Simulation summary

hexagonal Ca6CoN5 (P63/mcm, #193), evaluated at temperature T = 300 K
functional: DFT (r2SCAN)
κph ∥ a: 4.6 W/(m·K)
lattice contribution to the b-axis thermal conductivity: 4.6 W/(m·K)
lattice part of the thermal conductivity along c: 5.5 W/(m·K)

orthorhombic SrPbGeO4 (P212121, #19), evaluated at temperature T = 600 K
functional: DFT (r2SCAN)
κph ∥ a: 0.94 W/(m·K)
lattice contribution to the b-axis thermal conductivity: 0.91 W/(m·K)
lattice part of the thermal conductivity along c: 1.0 W/(m·K)

triclinic ZnGa2TeSe3 (P1, #1), evaluated at temperature T = 300 K
functional: r²SCAN+rVV10
lattice thermal conductivity κL: 7.5 W/(m·K)
isotopically pure lattice thermal conductivity: 7.7 W/(m·K)
κ_lat (grain size 100 nm): 3.8 W/(m·K)
lattice thermal diffusivity (D_lat): 4.8 mm²/s
volumetric heat capacity at constant volume: 1.55 MJ/(m³ K)
heat-capacity-weighted mean anharmonic linewidth relative to frequency (%): 0.76

orthorhombic LaOSe (Cmce, #64), evaluated at temperature T = 300 K
functional: DFT (r2SCAN)
lattice thermal conductivity κL: 2.9 W/(m·K)
isotopically pure lattice thermal conductivity: 2.9 W/(m·K)
κ_lat (grain size 100 nm): 2.3 W/(m·K)
lattice thermal diffusivity (D_lat): 1.6 mm²/s
volumetric heat capacity at constant volume: 1.79 MJ/(m³ K)
heat-capacity-weighted mean anharmonic linewidth relative to frequency (%): 3.3

monoclinic ZnAl2Te2Se2 (C2, #5), evaluated at temperature T = 300 K
functional: r²SCAN+rVV10
κph ∥ a: 7.5 W/(m·K)
lattice contribution to the b-axis thermal conductivity: 7.1 W/(m·K)
lattice part of the thermal conductivity along c: 6.9 W/(m·K)

orthorhombic Zn2SnSiN4 (Pmn21, #31), evaluated at temperature T = 600 K
functional: DFT (r2SCAN)
κph ∥ a: 17 W/(m·K)
lattice contribution to the b-axis thermal conductivity: 14 W/(m·K)
lattice part of the thermal conductivity along c: 18 W/(m·K)

cubic Tm2O3 (Ia-3, #206), evaluated at temperature T = 300 K
functional: DFT (r2SCAN)
lattice thermal conductivity κL: 14 W/(m·K)
isotopically pure lattice thermal conductivity: 14 W/(m·K)
κ_lat (grain size 100 nm): 6.5 W/(m·K)
lattice thermal diffusivity (D_lat): 6.1 mm²/s
volumetric heat capacity at constant volume: 2.38 MJ/(m³ K)
heat-capacity-weighted mean anharmonic linewidth relative to frequency (%): 1.2
measured: thermal conductivity = 9.64 W/(m K) (300 K)

triclinic PtSe2F (P-1, #2), evaluated at temperature T = 300 K
functional: r²SCAN+rVV10
κph ∥ a: 4.8 W/(m·K)
lattice contribution to the b-axis thermal conductivity: 6.3 W/(m·K)
lattice part of the thermal conductivity along c: 1.1 W/(m·K)

AgGeSbO5 (C2/c), at 300 K
functional: DFT (r2SCAN)
κph ∥ a: 3.0 W/(m·K)
lattice contribution to the b-axis thermal conductivity: 2.5 W/(m·K)
lattice part of the thermal conductivity along c: 2.6 W/(m·K)

tetragonal Zn2GeSiN4 (I-42m, #121), evaluated at temperature T = 300 K
functional: DFT (r2SCAN)
lattice thermal conductivity κL: 60 W/(m·K)
isotopically pure lattice thermal conductivity: 68 W/(m·K)
κ_lat (grain size 100 nm): 18 W/(m·K)
lattice thermal diffusivity (D_lat): 23 mm²/s
volumetric heat capacity at constant volume: 2.59 MJ/(m³ K)
heat-capacity-weighted mean anharmonic linewidth relative to frequency (%): 0.55

orthorhombic SrLu2O4 (Pnma, #62), evaluated at temperature T = 600 K
functional: DFT (r2SCAN)
lattice thermal conductivity κL: 3.1 W/(m·K)
isotopically pure lattice thermal conductivity: 3.1 W/(m·K)
κ_lat (grain size 100 nm): 2.5 W/(m·K)
lattice thermal diffusivity (D_lat): 1.1 mm²/s
volumetric heat capacity at constant volume: 2.84 MJ/(m³ K)
heat-capacity-weighted mean anharmonic linewidth relative to frequency (%): 5.0

monoclinic Ba3In2P4 (C2/c, #15), evaluated at temperature T = 600 K
functional: r²SCAN+rVV10
κph ∥ a: 0.88 W/(m·K)
lattice contribution to the b-axis thermal conductivity: 0.88 W/(m·K)
lattice part of the thermal conductivity along c: 0.76 W/(m·K)

orthorhombic CuMnCrS4 (Imma, #74), evaluated at temperature T = 300 K
functional: DFT (r2SCAN)
remark: metallic, and in good metals electrons carry most of the heat; the lattice part leaves out scattering by electrons, so may be too high
κph ∥ a: 14 W/(m·K)
lattice contribution to the b-axis thermal conductivity: 15 W/(m·K)
lattice part of the thermal conductivity along c: 16 W/(m·K)

orthorhombic Sr2MnHfS5 (Cmc21, #36), evaluated at temperature T = 300 K
functional: DFT (r2SCAN)
lattice thermal conductivity κL: 1.4 W/(m·K)
isotopically pure lattice thermal conductivity: 1.5 W/(m·K)
κ_lat (grain size 100 nm): 1.1 W/(m·K)
lattice thermal diffusivity (D_lat): 0.88 mm²/s
volumetric heat capacity at constant volume: 1.65 MJ/(m³ K)
heat-capacity-weighted mean anharmonic linewidth relative to frequency (%): 3.2

Mg2HgZnSe4 (I-42m), at 300 K
functional: r²SCAN+rVV10
κph ∥ a: 2.4 W/(m·K)
lattice contribution to the b-axis thermal conductivity: 2.4 W/(m·K)
lattice part of the thermal conductivity along c: 1.9 W/(m·K)

orthorhombic SrY2O4 (Pnma, #62), evaluated at temperature T = 600 K
functional: DFT (r2SCAN)
κph ∥ a: 1.8 W/(m·K)
lattice contribution to the b-axis thermal conductivity: 3.5 W/(m·K)
lattice part of the thermal conductivity along c: 1.7 W/(m·K)